{"formula": "Ga₂InN₃", "sg": "No. 156", "xc": "mBJ", "me* [m₀]": 0.18}
{"formula": "beta-stannous sulfide", "sg": "No. 63", "expt.": "SnS (orthorhombic puckered-layer (Pmcn), Pnma): smallest direct gap 1.28 eV (300 K, polarized reflection/transmission)", "xc": "HSE06", "calculated Eg (direct) [eV]": 1.147}